DFT-r2SCAN run on Tm₃Ni₆Si₂ [Im3̄m] finished: V/N = 15 Å³ per atom
r²SCAN+rVV10 run on NaSn₂S₃ [Immm] finished: V/N = 22 Å³ per atom
DFT-r2SCAN run on GdCoSi [Pnma] finished: V/N = 17 Å³ per atom
DFT-r2SCAN run on Mn₅GeSi₂ [Amm2] finished: V/N = 13 Å³ per atom
DFT-r2SCAN run on BaOsO₃ [Pm3̄m] finished: V/N = 13 Å³ per atom
HSEsol run on SiCH4Br [Pbca] finished: V/N = 15 Å³ per atom; vs expt.: volume = 14.41 Å³/atom (195 K, diffraction)
DFT-r2SCAN run on PdSi₂₉N₄₀ [P1] finished: V/N = 11 Å³ per atom
DFT-r2SCAN run on GdHO [Pnma] finished: V/N = 13 Å³ per atom